Compound; Space group; System; Theory; Average volume per atom [Å^3/atom]; measured
Mo2O3(PO4)2; Cm; -; r2SCAN+U; 13.5; Mo2O3(PO4)2 (Pnma): volume = 13.79 Å³/atom (diffraction)
ordered InGe1.5Si0.5S; P3m1; -; r2SCAN+rVV10; 24.3; -
AcNpO4; R-3m; -; r2SCAN+U; 14.7; -
ordered Rb0.5K0.5Te; P-62m; -; r2SCAN+rVV10; 44.4; -
Sb2O2ClF; Pc; -; r2SCAN+rVV10; 18.5; -
W5Cu2Al13; I4/m; -; DFT (r2SCAN); 14.4; -
ScAl(BO3)2; R-3; -; DFT (r2SCAN); 8.9; -
Rb12Th6Se19; P1; spin-restricted; r2SCAN+rVV10; 34.3; -
ThHO; F-43m; -; DFT (r2SCAN); 14.4; -
CsZnIn2P3; Ama2; -; DFT (r2SCAN); 26.3; -
NbTe3I; P-1; -; r2SCAN+rVV10; 34.9; -
Cs2MgCd2Te4; Pnma; -; r2SCAN+rVV10; 38.1; -